DFT results

[r²SCAN] TiMoC2 (R-3m), neutral Mo vacancy, 28-atom cell: electronic DOS in a window of about ±0.4 eV centered on the Fermi energy = 0.316 states/eV per atom
[LDA] Pt3NiSi4 (Cm): electronic DOS in a window of about ±0.4 eV centered on the Fermi energy = 0.252 states/eV per atom
[PBEsol] hexagonal LaIr3Ge2 (P6/mmm), Lu substitutional on La (LuLa), 1-in-6 replacement: electronic DOS in a window of about ±0.4 eV centered on the Fermi energy = 0.339 states/eV per atom
[r²SCAN] cubic WAl12 (Im-3), Ga substitutional on Al (GaAl), 1-in-24 replacement: electronic DOS in a window of about ±0.4 eV centered on the Fermi energy = 0.308 states/eV per atom
[r²SCAN] RuCoNi2Si8 (P4/mmm), neutral Ni vacancy, 24-atom cell: electronic DOS in a window of about ±0.4 eV centered on the Fermi energy = 0.284 states/eV per atom
[PBE] orthorhombic W3MoGeSi7 (Amm2), Hf substitutional on W (HfW) (next to 10 Si), 1-in-6 replacement: electronic DOS in a window of about ±0.4 eV centered on the Fermi energy = 0.218 states/eV per atom
[AM05] HfOTe (P3m1), N substituting for O, 25% N: electronic DOS in a window of about ±0.4 eV centered on the Fermi energy = 0.140 states/eV per atom
[PBEsol] zeta-Nb4C3: electronic DOS in a window of about ±0.4 eV centered on the Fermi energy = 0.348 states/eV per atom
[PBE] tetragonal ordered Zr0.5Ti0.5N (P4/mmm), neutral Zr vacancy (VZr), 32-atom host supercell: electronic DOS in a window of about ±0.4 eV centered on the Fermi energy = 0.405 states/eV per atom
[PBEsol] HfZrTaSe6, Sb substitutional on Se (SbSe) (next to 2 Ta and 1 Zr) in a sheet, 1-in-18 replacement: electronic DOS in a window of about ±0.4 eV centered on the Fermi energy = 0.310 states/eV per atom
[LDA] NbPt2Al3 (Pmc21), Pd substituting for Pt (9-fold site), 25% Pd: electronic DOS in a window of about ±0.4 eV centered on the Fermi energy = 0.469 states/eV per atom
[PBEsol] orthorhombic Li3Mg3Ag2 (Amm2), Sn substitutional on Li (SnLi) (site 1 of 2), 1-in-12 replacement: electronic DOS in a window of about ±0.4 eV centered on the Fermi energy = 0.355 states/eV per atom
[PBE] hexagonal ordered Hf0.375Zr0.625N (P-6m2): electronic DOS in a window of about ±0.4 eV centered on the Fermi energy = 0.248 states/eV per atom
[PBE+D3(BJ)] trigonal MoVS2Se2 (P3m1): electronic DOS in a window of about ±0.4 eV centered on the Fermi energy = 0.289 states/eV per atom, DOS spin polarization near EF = -22.94 %, maximum local spin moment = 0.749 μ_B
[PBE] PtPdSi2 (Pmc21), under -2% of biaxial strain in the (001) plane (on the ordered crystal's own axes): electronic DOS in a window of about ±0.4 eV centered on the Fermi energy = 0.266 states/eV per atom
[PBEsol] monoclinic ordered Ta0.5Nb0.5Al3 (C2/m): electronic DOS in a window of about ±0.4 eV centered on the Fermi energy = 0.169 states/eV per atom
[PBE] monoclinic Ta2PdS6 (C2/m): electronic DOS in a window of about ±0.4 eV centered on the Fermi energy = 0.134 states/eV per atom
[LAK] tetragonal Lu2Pd2Pb (P4/mbm): electronic DOS in a window of about ±0.4 eV centered on the Fermi energy = 0.460 states/eV per atom
[r²SCAN] MnCrIr6Si8 (R3): electronic DOS in a window of about ±0.4 eV centered on the Fermi energy = 0.387 states/eV per atom, DOS spin polarization near EF = -18.14 %, maximum local spin moment = 2.205 μ_B
[PBE] W: electronic DOS in a window of about ±0.4 eV centered on the Fermi energy = 0.484 states/eV per atom, Drude ħω_p (rms average over x, y and z) = 7.423 eV, (ρλ)_avg over directions = 8.563 10⁻¹⁶ Ω m²; vs experiment: plasma energy 6.4 eV; W (Im-3m): product of resistivity and mean free path 10.1 10⁻¹⁶ Ω m² (film, by Fuchs' model, Fuchs-Sondheimer fit of resistivity against thickness)
[AM05] rhombohedral Au5Sn (R32), Cu substitutional on Au (CuAu) (next to 9 Au and 3 Sn), doped with 5% copper (remark: doubtful): electronic DOS in a window of about ±0.4 eV centered on the Fermi energy = 0.254 states/eV per atom
[optB88-vdW] monoclinic ordered PtGe0.25Si0.75 (Pm): electronic DOS in a window of about ±0.4 eV centered on the Fermi energy = 0.265 states/eV per atom
[r²SCAN] tetragonal RuCuAl2 (P4/mmm): electronic DOS in a window of about ±0.4 eV centered on the Fermi energy = 0.274 states/eV per atom
[vdW-DF-C09] orthorhombic TaSiCSn (Pmm2), Al substitutional on Ta (AlTa), doped with 25% aluminum: electronic DOS in a window of about ±0.4 eV centered on the Fermi energy = 0.407 states/eV per atom